compound	space group	case	functional	remark	result	lab value
nickel orthosilicate	Fd-3m, #227	-	HSE06	-	maximum local spin moment 1.742 μB	Ni2SiO4 (Pnma): ordered moment = 2.08 μB (for Ni, 2 K, neutron powder diffraction)
MoCo3Al2	P4/mmm	(101) surface, 5.2 Å film	LDA	-	E_vac − E_F 4.38 eV	-
Zr2FeNi9	P4/mmm, #123	neutral V_Fe defect, cell size N_atoms = 48	r²SCAN	-	electronic density of states near the Fermi level (within about 0.4 eV) 0.460 states/eV per atom; spin polarization ratio near the Fermi energy -46.31 %; cell spin magnetic moment 18.1 μB; maximum local spin moment 3.321 μB	-
V4Rh	C2/m, #12	-	HISS	-	electronic density of states near the Fermi level (within about 0.2 eV) 0.502 states/eV per atom	-
Ni6SnTe2	I4mm, #107	-	PBEsol+DMFT	-	largest lasting magnetic moment of any d shell in the paramagnetic regime 0.110 μB; highest instantaneous on-site magnetic moment of the d electrons 0.986 μB; quasiparticle mass enhancement factor m*/m_b 1.452	-
K2MnCl4Br2	I4/mmm, #139	(101) slab, slab thickness = 22.6 Å	vdW-DF-C09	-	maximum local spin moment 2.950 μB	-
Ti3Ru4Al	Pmmm, #47	-	r²SCAN	-	bulk elastic modulus 229 GPa	-
Fe5Si	Cmmm, #65	(010) slab, slab thickness = 11.8 Å	N12	-	magnetic moment 1.49 μ_B/atom	-
YGeBi	Cmcm, #63	(001) slab, slab thickness = 12.4 Å	vdW-DF3-opt2	doubtful: it includes the strain energy of another functional's geometry	E_surf 0.80 J/m^2	-
Ti2Ni2CuAl5	P4/mbm, #127	(100) slab, slab thickness = 13.0 Å	PBEsol	-	electronic density of states near the Fermi level (within about 0.2 eV) 0.550 states/eV per atom	-
CoCu	R-3m, #166	(11-20) slab, slab thickness = 3.7 Å	PBEsol	-	E_surf 2.41 J/m^2	-
Cs4RbKSb2	P-6m2	neutral Sb vacancy (next to 8 Cs and 3 Rb), 32-atom cell	LDA	doubtful	cell spin magnetic moment 0.000 μB; maximum local spin moment 0.000 μB	-
Zn2SnAs3	Cc	-	HSE06	doubtful: it includes the strain energy of another functional's geometry	E_f -0.15 eV per atom	-
GaCl	C2/m	-	HSE06+D3(BJ)	-	calculated maximum gap around the Fermi energy 1.267 eV; calculated energy separation between the highest filled and lowest empty states 1.267 eV	-
Hf3Zr2C2N3	R3m, #160	Ta_Zr defect (next to 6 N), 25% Ta doping	r²SCAN	-	unit-cell parameter a 3.241 Å; c 39.57 Å; doped-site bond distance d_avg, averaged over the 6 nearest neighbours 2.217 Å; relative change in mean atomic volume -1.370 %	-
Ba2SrNBi	P4/mmm, #123	neutral Li_i defect, 30-atom simulation cell, with respect to the elemental phases	r2SCAN+D3(BJ)-ATM	doubtful	ΔE_f 0.94 eV	-
LaNiGe2	Pnma, #62	(110) slab, slab thickness = 9.0 Å	HSE06	doubtful: it includes the strain energy of another functional's geometry	E_surf 1.13 J/m^2	-
hexagonal tungsten disilicide	P6222, #180	C_Si defect, 1 in every 18 substituted	r²SCAN	-	ΔE_sub 3.73 eV	-
Ag8In	I4/mmm, #139	(100) slab, slab thickness = 13.0 Å	r²SCAN	-	electronic density of states near the Fermi level (within about 0.2 eV) 0.288 states/eV per atom	-
AgCu2GaS4	I-42m, #121	Cl_S defect, 1 in every 16 substituted	HSE06	-	electronic density of states near the Fermi level (within about 0.4 eV) 0.484 states/eV per atom	-
chalcopyrite CuBSe2	-	Ru_Cu defect, 1 in every 8 substituted	r²SCAN	-	unit-cell parameter a 5.336 Å; c 9.542 Å; doped-site bond distance d_avg, averaged over the 4 nearest neighbours 2.387 Å; relative change in mean atomic volume 0.401 %	-
Ba3MnSb2O6	P-3m1, #164	-	CHGNet 0.3.0 (machine-learned potential)	-	bulk elastic modulus 43 GPa	-
Mg2SeI2	R-3m, #166	atomically thin sheet, 1L	MACE-MPA-0+D3(BJ) (machine-learned potential)	-	E_f -1.31 eV per atom	-
Sr3In2P4	Pnnm, #58	(001) slab, slab thickness = 8.6 Å	TASK	-	VBM depth below vacuum 3.87 eV	-
cubic V4GaSe8	-	Fe_V defect, 25% Fe doping	HSE06	-	cell spin magnetic moment 4 μB; maximum local spin moment 2.957 μB	-
HfPd4Zn5	P4/mmm, #123	(101) slab, slab thickness = 12.1 Å	r²SCAN	-	E_surf 1.69 J/m^2	-
delta′-dititanium nitride	I41/amd, #141	(101) slab, slab thickness = 7.4 Å	PBEsol	-	E_surf 2.67 J/m^2	-
Ba3SrO3	R3m, #160	-	r²SCAN	-	volume per atom 30.4 Å3/atom	-
Ag5Al2	I4/mmm, #139	(110) slab, slab thickness = 6.5 Å	LDA	doubtful	electronic density of states near the Fermi level (within about 0.2 eV) 0.273 states/eV per atom	-
CaMnCl6	-	neutral V_Ca defect in a sheet, cell size N_atoms = 32	PBEsol	-	cell spin magnetic moment 14 μB; maximum local spin moment 2.779 μB	-
CaBi	P4/mmm, #123	(110) slab, slab thickness = 7.9 Å	r²SCAN	doubtful	electronic density of states near the Fermi level (within about 0.2 eV) 0.855 states/eV per atom	-
CdHg4Se2Te3	F222, #22	Bi_Te defect (next to 4 Hg), 1 in every 9 substituted	TM	-	calculated energy separation between the highest filled and lowest empty states 0.000 eV	-